We ran HSE06 on Na6P4O10·4H2O (space group P-1) and found that its calculated least direct gap is 4.98 eV.

When ScGe3N5 (space group Pnma) is calculated with r2SCAN, the calculated least direct gap is 2.53 eV.

We ran HSE06 on Mg2ZrB4O10 (space group Pc) and found that its calculated least direct gap is 5.58 eV.

When AgCd2FeTe4 (space group I-42m) is calculated with r2SCAN+rVV10, the calculated least direct gap is 0.63 eV.

We ran HSE06 on paramelaconite (Cu4O3) and found that its calculated least direct gap is 2.50 eV. Measurements on Cu4O3 (tetragonal paramelaconite, I41/amd) find a smallest direct gap of 1.65 eV (film, UV-vis transmittance and reflectance).

We ran r2SCAN+U on vanadium(III) oxyfluoride (space group P1) and found that its calculated least direct gap is 0.88 eV.

We ran r2SCAN+U on Cu2SnO4 (space group P-1) and found that its calculated least direct gap is 1.11 eV.

We ran HSE06 on Cs2HgP (space group R-3m) and found that its calculated least direct gap is 1.87 eV and its calculated band gap with spin-orbit coupling is 1.48 eV.

When spinel zinc cobaltite is calculated with r2SCAN+U, the calculated least direct gap is 2.69 eV. Measurements on ZnCo2O4 (Fd-3m) find a band gap of 1.3 eV (film, x-ray photoemission and absorption with optical spectroscopy).

We ran HSE06 on K4CdSF4 (space group I4/mmm) and found that its calculated least direct gap is 2.40 eV and its calculated band gap with spin-orbit coupling is 0.97 eV.

When Ti2RuO6 (space group Pbcn) is calculated with r2SCAN, the calculated least direct gap is 0.46 eV.

We ran r2SCANh on CsInSiO4 (space group R3) and found that its calculated least direct gap is 4.72 eV and its density is 4.21 g/cm³.

When tantalum dioxyfluoride (space group P3_121) is calculated with HSE06, the calculated least direct gap is 4.85 eV. In the lab, TaO2F (perovskite-type with empty A site, Pm-3m) shows a band gap of 4.1 eV (powder, diffuse reflectance).

We ran r2SCAN on BeCN2 (space group Cmc2_1) and found that its calculated least direct gap is 3.12 eV.

When TlZn2AuO4 (space group R-3m) is calculated with HSE06, the calculated least direct gap is 1.45 eV and the calculated band gap with spin-orbit coupling is 0.37 eV.

We ran HSE06 on Rb7InGe8Te12 (space group R3) and found that its calculated least direct gap is 1.92 eV and its calculated band gap with spin-orbit coupling is 1.79 eV.